{"compound": "orthorhombic Fe₅Co₆Al", "space_group": "Immm", "method": "r2SCAN meta-GGA", "ratio of the second-greatest to the greatest of the three principal plasma energies": 0.97, "share of sunlight that a flat surface absorbs [%]": 39, "transmittance of daylight through a film 200 nm thick [%]": 0.00, "plasmonic quality −ε1/ε2 at 555 nm": 0.00, "reflectance at 555 nm [%]": 53, "contrast of the reflectance between polarisations at 555 nm [points]": 1}
{"compound": "AcSiSe3", "space_group": "P21/c", "method": "HSE06 hybrid DFT", "calculated band gap [eV]": 3.2}
{"compound": "In2SiO5", "space_group": "C2/c", "system": "(11-1) surface", "method": "r2SCAN meta-GGA", "surface energy [J/m²]": 1.1}
{"compound": "cubic Cs₃MoF₆", "space_group": "Fm-3m", "method": "r2SCAN+U", "remark": "the magnetic order is undecided", "magnetisation [T]": 0.15, "lead of parallel spins over the best other order [meV per magnetic atom]": 0.0}
{"compound": "orthorhombic YRuB₂", "space_group": "Pnma", "method": "r2SCAN with the coupling to phonons", "Sommerfeld coefficient γ in r2SCAN [mJ/(mol K²)]": 14.24}
{"compound": "CsAuP", "space_group": "Cmce", "method": "r2SCAN+rVV10", "net moment [μB per atom]": 0.0}
{"compound": "cubic AlNb₃N₄", "space_group": "Pm-3m", "method": "GGA-PBEsol", "shear modulus [GPa]": 74, "Young's modulus [GPa]": 206}
{"compound": "monoclinic Cu₂MoO₅", "space_group": "C2/m", "method": "Boltzmann equation in r2SCAN+U", "share of the lattice thermal conductivity that is tunnelling between modes at 300 K by the Boltzmann equation in r2SCAN+U [%]": 23.09, "mean width of the phonons, as a share of their frequency, in r2SCAN+U at 300 K [%]": 5.1}
{"compound": "HfTa4Re5", "space_group": "P4/mmm", "method": "r2SCAN meta-GGA", "energy of formation [eV per atom]": -0.5}
{"compound": "rhombohedral ZnInAsS", "space_group": "R3m", "method": "r2SCAN+rVV10", "energy of formation [eV per atom]": -0.6}
{"compound": "tetragonal NiRhSn₄ (100)", "space_group": "P4/mmm", "system": "no spin", "method": "r2SCAN meta-GGA", "surface energy [J/m²]": 0.8}
{"compound": "orthorhombic Sc₃SeS₂", "space_group": "Immm", "method": "r2SCAN meta-GGA", "volume [Å³ per atom]": 19}
{"compound": "NdAlO3", "space_group": "R-3c", "method": "r2SCAN meta-GGA", "volume [Å³ per atom]": 11, "experiment": "volume = 10.69 Å³/atom (diffraction)"}
{"compound": "orthorhombic Sr₃Pt₂Sn₂", "space_group": "Pbcm", "method": "r2SCAN meta-GGA", "width of the hyperbolic range of photon energy [eV]": 0.00, "chroma C*": 5, "lightness L*": 75, "redness a*": 0.00, "yellowness b*": 5, "least plasma energy over polarisations [eV]": 1.00}
{"compound": "tetragonal Ga₄SiSb₂Se", "space_group": "I-42m", "method": "r2SCAN+rVV10", "net moment [μB per atom]": 0.0}
{"compound": "rhombohedral CdAlSbTe", "space_group": "R3m", "method": "derived from AMSET without the carriers' screening of phonons (r2SCAN's bands fitted to HSE06's, with spin-orbit coupling), and from the phonons' Boltzmann equation (r2SCAN+rVV10)", "peak figure of merit with holes at 600 K for the lattice scaled from 300 K": 0.218}